Computed values

compound, space group, system, method, remark, result, experimental value
ordered Mo0.875W0.125, #229, -, GGA-PBEsol, -, electronic DOS in a window of about ±0.2 eV centered on the Fermi energy 0.558 states/eV per atom, -
BaS2, #15, +6.75% shear strain between [100] and [010], AM05, -, calculated band gap 1.5 eV, "BaS2 (C2/c): band gap = 2.72 eV (nanostructure, diffuse reflectance)"
ordered Cd0.5Zn0.5O, #156, "+4.5% biaxial strain in the (0001) plane, other dimensions held", PET-MAD-S 1.6 (machine-learned potential), without LO-TO splitting, top zone-centre optical mode 483 cm-1, -
Y2O3, #114, -, TPSS, doubtful, reciprocal of the direction-averaged inverse hole effective mass 2.936 m₀, -